First-principles data

With HSE06+D3(BJ), we obtain for monoclinic SSe₃SnZr in Cm an average volume per atom of 23.9 Å^3/atom.

With LDA, we obtain for rhombohedral ordered Zn₀.₅Cd₀.₅Se₀.₂₅Te₀.₇₅ in R3m (m/n superlattice, m = 2, n = 2) an average electron effective mass of 0.05 m₀.

With r²SCAN, we obtain for 2H-SZn an average electron effective mass of 0.20 m₀. When it is measured, the electron mass is 0.28 m_e (experimental value quoted from Madelung's 1992 compilation).

With r²SCAN, we obtain for orthorhombic As₂Ga₃In₃Sb₄ in C222 (m/n superlattice, m = 2, n = 2) an electronic density of states near the Fermi level (within about 0.4 eV) of 0.387 states/eV per atom.

With SOGGA, we obtain for monoclinic CdPb₂S₂Se₂Sn in Pm (m/n superlattice, m = 3, n = 3) an average volume per atom of 24.5 Å^3/atom.

With HSE06, we obtain for orthorhombic Ba₄GaHg₃ in Pmm2 a formation energy of -0.46 eV/atom.

With PBEsol, we obtain for tetragonal AuCoCuNi₂ in P4mm (m/n superlattice, m = 1, n = 1) a formation energy of 0.12 eV/atom.

With r²SCAN, we obtain for trigonal AgAl₂AuS₄ in P3m1 (m/n superlattice, m = 1, n = 1) an average electron effective mass of 0.38 m₀.

Calculations on tetragonal ordered Nb₂Co₂In₀.₅Ga₀.₅ in P4/m (m/n superlattice, m = 1, n = 1) with vdW-DF-C09 yield an electronic density of states near the Fermi level (within about 0.4 eV) of 0.678 states/eV per atom.

Calculations on orthorhombic CdHgSe₂Te₄Zn₄ in C222 (m/n superlattice, m = 1, n = 1) with HISS yield an average electron effective mass of 0.09 m₀.

With PBEsol, we obtain for tetragonal Co₂MnMoNi₄ in P4/mmm (m/n superlattice, m = 2, n = 2) an electronic density of states near the Fermi level (within about 0.4 eV) of 1.062 states/eV per atom, a DOS spin polarization near E_F of 10.25 %, a highest spin magnetic moment among all atomic sites of 2.967 μB, a magnetocrystalline anisotropy K per atom (K > 0 for an easy axis) of 0.011 meV per atom, a magnetocrystalline anisotropy energy per unit volume (positive values favor an easy axis) of 0.153 MJ/m³ and a M_orb for the most magnetic atomic species of 0.022 μB.

With PBEsol, we obtain for orthorhombic AsBiGaIn in Pmm2 (m/n superlattice, m = 3, n = 3) an electronic density of states near the Fermi level (within about 0.4 eV) of 0.132 states/eV per atom.

With HSE06, we obtain for FeB-type GeZr an average volume per atom of 18.6 Å^3/atom.

Calculations on monoclinic ordered Hf₀.₂₅Zr₀.₂₅Ti₀.₅Se₀.₅Te₁.₅ in Pm (m/n superlattice, m = 1, n = 1) with rev-vdW-DF2 yield an average volume per atom of 27.0 Å^3/atom.

With r2SCAN+SOC, we obtain for tetragonal GeNdRe in P4/nmm (remark: doubtful) an electronic density of states near the Fermi level (within about 0.4 eV) of 1.315 states/eV per atom.

Calculations on SnPbBi2O4Cl2 in Amm2 with LAK yield an average volume per atom of 20.2 Å^3/atom.

With SevenNet-l3i5 (machine-learned potential), we obtain for tetragonal CaCoGeRuSi in P4mm (m/n superlattice, m = 1, n = 1) a formation energy of -0.58 eV/atom.

Calculations on a two-dimensional crystal of SSb₂Se₂ (parallel-stacked bilayer, Se on top of S) with LDA yield a theoretical minimum direct band gap of 0.355 eV.

Calculations on rhombohedral Se₄WZr in R3m (m/n superlattice, m = 1, n = 1) with optB88-vdW yield an average volume per atom of 23.4 Å^3/atom.

With r²SCAN, we obtain for tetragonal CRuY₂Zn in P4/mmm a theoretical VBM–CBM gap of 0.00 eV.

With BEEF-vdW, we obtain for rhombohedral AgCo₃NbTa in R3m an electronic density of states near the Fermi level (within about 0.4 eV) of 1.476 states/eV per atom.

Calculations on TaIr2Co in Ama2 with PET-OMat-S (machine-learned potential) yield an average volume per atom of 14.2 Å^3/atom.

With r²SCAN, we obtain for orthorhombic AsGa₂InPSb in Pmn2₁ (m/n superlattice, m = 2, n = 2) (remark: doubtful: the gap is so narrow that the bands may be inverted) a harmonic average of the effective mass of holes over crystal directions of 0.119 m₀.

Calculations on KNaNbCl2Br4 in Cm (1 + 1 superlattice) with MVS yield an electronic density of states near the Fermi level (within about 0.4 eV) of 0.814 states/eV per atom.